Simulation summary

Q: What does PBE+D3(BJ) give for GeSi3O8 in C2 (+1.6% biaxial strain in the (001) plane, other dimensions held)?
A: The computed band gap is 4.98 eV.

Task: estimate the PBE result for tetragonal Bi2Ru2Ba in I4/mmm.
Answer: cell volume per atom 26.6 Å³/atom

Task: estimate the PET-MAD-S 1.6 (machine-learned potential) result for tetragonal AlInSb2 in P-4m2 (-1.5% biaxial strain parallel to (001)).
Answer: energy relative to the unstrained structure 2.888 meV atom⁻¹ and average of the two in-plane principal stresses (tension taken as positive) -0.969 GPa

Q: What does PBEsol give for cubic BaTiO3 in Pm-3m (-1.2% uniaxial strain along [110])?
A: The cell volume per atom is 12.4 Å³/atom.
When unstrained BaTiO3 (Pm-3m) is measured, the volume is 13.14 Å³/atom (298 K, diffraction).